When orthorhombic Hf3NbCN3 in Amm2 is calculated with PBEsol (remark: doubtful: two programs disagree under PBEsol), the Poisson's ratio (Hill) is 0.240 and the polycrystalline P-wave velocity is 6.464 km s⁻¹. We ran PBEsol on monoclinic InGa6P4Sb3 in Cm and found that its volume is 24.1 Å³ per atom. When orthorhombic Ti3Ag3Au in Cmmm is calculated with MACE-MPA-0 (machine-learned potential), the G_VRH is 38.93 GPa, the isotropic Young's modulus in the Voigt–Reuss–Hill (VRH) scheme is 105.5 GPa, the ΔE relative to the Cmcm ordered structure (56% unlike pairs) is -8.448 meV per atom, the Poisson's ratio (Hill) is 0.355, the polycrystalline P-wave velocity is 4.345 km s⁻¹ and the S-wave velocity of the polycrystalline material is 2.058 km s⁻¹. When trigonal PbZn7O8 in P3m1 ((0001) in-plane biaxial strain of +3%) is calculated with MS1, the theoretical minimum direct band gap is 2.219 eV. When orthorhombic Ti3Ni3GeSi2 in Imm2 (constrained to the Ti3Pt3GeSi2 lattice) is calculated with PBEsol, the onset of the high-absorption region (α ≥ 10/μm) is 1.206 eV, the reflectance (589 nm) is 57.19 %, the RI at 589 nm is 4.126, the imaginary part of the refractive index at 589 nm is 3.504, the RI at 193 nm is 1.157 and the imaginary part of the refractive index at 193 nm is 2.260. We ran HSE06 on monoclinic BaAg2GeSSe3 in Cm (-0.75% uniaxial strain parallel to [100]) and found that its distance from Ge to its farthest first-shell neighbor is 2.355 Å and its strain averaged over the two transverse directions is 0.191 %. When cubic Ta6InSn in Pm-3 is calculated with SevenNet-l3i5 (machine-learned potential), the compression modulus is 174 GPa. We ran PET-MAD-S 1.6 (machine-learned potential) on orthorhombic CsMgZn3As3 in Pmm2 and found that its G_VRH is 22.78 GPa, its isotropic Young's modulus in the Voigt–Reuss–Hill (VRH) scheme is 56.26 GPa, its Poisson's ratio (Hill) is 0.235, its polycrystalline P-wave velocity is 3.625 km s⁻¹, its S-wave velocity of the polycrystalline material is 2.134 km s⁻¹ and its Debye temperature from elastic constants is 244.1 K. When Xe in P63/mmc (at 3 GPa) is calculated with r2SCAN+D3(BJ)-ATM+SOC, the CBM effective mass is 0.32 m0. We ran MS-B86bl on monoclinic C28H10F8Se4 in P21/c (remark: doubtful: it includes the strain energy of another functional's geometry) and found that its heat of formation is -0.17 eV/atom. We ran LDA on Mg2Zn2S3Se in P3m1 and found that its heat of formation is -1.14 eV/atom. When monoclinic Ta3NbO10 in Cm ((001) in-plane biaxial strain of +0.8%) is calculated with vdW-DF-cx, the theoretical minimum direct band gap is 1.796 eV. We ran LDA (VWN) on tetragonal UAg2Si2 in I4/mmm and found that its DOS within ~0.2 eV of EF is 1.631 states/eV per atom, its spin polarisation in the vicinity of the Fermi level is 72.44 % and its maximum spin magnetic moment on a single atom is 2.065 μ_B. We ran HSE06 on ramsdellite-type TiO2 (-1.5% uniaxial strain parallel to [010]) and found that its theoretical bandgap energy is 4.20 eV. Experimentally, TiO2 (TiO2(B)) has a band gap of 3.0 eV (n-type). We ran LDA on orthorhombic CoAgCuAl in Pmmm (constrained to the PtAgCuAl lattice) and found that its DOS within ~0.2 eV of EF is 0.585 states/eV per atom, its mean carrier speed at the Fermi energy is 2.845 10⁵ m/s and its maximum spin magnetic moment on a single atom is 0.000 μ_B. We ran PBEsol on Ti2NbVO8 in Pmmm and found that its magnetic moment is 0.14 μB per atom. When wurtzite InP in P63mc (shear strain of +1.5% between the [0001] and [1-100] directions) is calculated with optB86b-vdW, the mh* (harmonic average over directions) is 0.138 m0. In the lab, InP (P63mc) shows a hole mass of 0.25 m_e (nanostructure, in the basal plane, magneto-photoluminescence up to 29 T). When rhombohedral Ga5N4Sb in R3m is calculated with LDA, the theoretical bandgap energy is 0.00 eV. We ran HSE06 on rhombohedral Rb5CuBiP in R3m and found that its theoretical bandgap energy is 0.93 eV. We ran r2SCAN-L on cubic Hf2Co6B in Fm-3m ((001) in-plane biaxial strain of +1.5%) and found that its DOS within ~0.2 eV of EF is 0.372 states/eV per atom, its spin polarisation in the vicinity of the Fermi level is -72.90 % and its maximum spin magnetic moment on a single atom is 0.642 μ_B. When trigonal Ru2NiCu5 in P3m1 is calculated with vdW-DF3-opt2, the volume is 12.1 Å³ per atom. When cubic Cu4ZnCdO8 in F-43m is calculated with HSE06, the theoretical bandgap energy is 1.32 eV. When tetragonal Ga2SbBi in P-4m2 is calculated with LDA, the compression modulus is 49 GPa. When LuTaS4 in P2/c is calculated with PBEsol, the onset of the high-absorption region (α ≥ 10/μm) is 1.498 eV, the reflectance (589 nm) is 40.48 %, the RI at 589 nm is 3.901, the imaginary part of the refractive index at 589 nm is 1.482, the RI at 193 nm is 2.039 and the imaginary part of the refractive index at 193 nm is 2.114. We ran PBEsol on orthorhombic ZrV2C in Cmcm and found that its heat of formation is -0.36 eV/atom. When trigonal In4Ga2P5As in P3m1 is calculated with HSE06, the theoretical minimum direct band gap is 0.925 eV. When tetragonal Pd6AuAg in P4/mmm is calculated with r2SCAN (remark: doubtful), the DOS within ~0.2 eV of EF is 0.990 states/eV per atom. We ran r2SCAN on monoclinic Ag3ZrSe4 in Pc and found that its DOS within ~0.4 eV of EF is 0.382 states/eV per atom. We ran mBEEF on tetragonal CrFe2AuN in P4/mmm and found that its magnetic moment is 1.77 μB per atom. We ran MEAM (force field) on D024 TiPt3 in P63/mmc (-2% biaxial strain in the (0001) plane) and found that its elastic strain energy is 16.41 meV per atom and its average in-plane stress (tensile positive) is -8.945 GPa. When orthorhombic ZrRhPdCo in Pmmm is calculated with r2SCAN, the volume is 15.1 Å³ per atom. We ran LDA on hexagonal NbMnAl in P63/mmc (constrained to the NbMnGa lattice) and found that its theoretical bandgap energy is 0.00 eV.